Calculated properties

rock-salt potassium iodide by r²SCAN+rVV10 → lattice constant a 7.006 Å [lab value: a = 7.066 Å (starting material, X-ray diffraction)]
3R-zirconium dichloride by DFT-LDA → lattice constant a 3.335 Å, lattice constant c 18.876 Å [lab value: a = 3.382, c = 19.38 Å (diffraction)]
Ta2NiS5 [Cmcm] by DFT (r2SCAN) → lattice constant a 3.433 Å, lattice constant b 12.746 Å, lattice constant c 15.169 Å [lab value: a = 3.415, b = 12.146, c = 15.097 Å (orthorhombic, earlier experimental structure determination, on the paper's own axes)]
perovskite erbium orthoferrite by hybrid DFT (HSE06) → lattice constant a 5.558 Å, lattice constant b 7.578 Å, lattice constant c 5.228 Å [lab value: a = 5.582, b = 7.591, c = 5.263 Å (diffraction, on the paper's own axes)]